crystal, symmetry, system, lab value, functional, remark, result
monoclinic Ta2Nb2CN, #6, -, -, DFT (PBEsol), -, lowest optical phonon at the zone centre (negative if imaginary) 133.5 cm⁻¹; electron-phonon coupling constant λ 0.406; electrons' mean free path at 300 K 7.235 nm
AlSc3O6, R3, -, -, DFT-LDA, -, calculated smallest direct gap 4.380 eV
orthorhombic Hf2RuN3, #71, -, -, r2SCAN meta-GGA, -, volume 11.1 Å³ per atom
tetragonal Er2SbO2, #139, -, -, PBEsol+SOC, -, calculated band gap 0.00 eV
BaPtSnSi2, I4mm, -, -, HSE12s, -, bulk modulus 88 GPa
Pd2NiIn4, R-3m, -, -, DFT (PBEsol), -, density of states within about 0.2 eV of the Fermi level 0.509 states/eV per atom
orthorhombic HfGeO4, #65, -, -, DFT (PBEsol), -, transverse speed of sound in a polycrystal 3.794 km/s; elastic Debye temperature 566.4 K
tetragonal Au2AgZn, #123, -, -, AM05, -, density of states within about 0.2 eV of the Fermi level 0.264 states/eV per atom; mean Fermi velocity 11.52 10⁵ m/s
Ba3PdAs4, Immm, -, -, HSE06 hybrid DFT, doubtful, calculated smallest direct gap 0.392 eV
rhombohedral PbSnO3, #148, -, "PbSnO3 (Fd-3m): band gap = 2.8 eV (powder, UV-vis diffuse reflectance)", HSEsol+SOC, -, calculated smallest direct gap 4.268 eV
rhombohedral BeMg2Zn2Te5, #160, "+2.4% strain along [1-100], no Poisson relaxation", -, DFT (PBEsol), -, mean distance to the nearest neighbour 2.624 Å; shortest distance from Te to its first shell of neighbours 2.430 Å; longest distance from Te to its first shell of neighbours 2.800 Å
rhombohedral InAlPAs, #160, +1% isotropic strain within the (0001) plane, -, r2SCAN meta-GGA, without LO-TO splitting, highest zone-center phonon frequency 417 cm⁻¹